Formula, Symmetry, System, Theory, Atomic volume [Å^3/atom], experiment
mercury telluride HgTe, F-43m, at 4 GPa, WC, 32.2, HgTe (F-43m) at ambient pressure: volume = 33.50 Å³/atom (diffraction)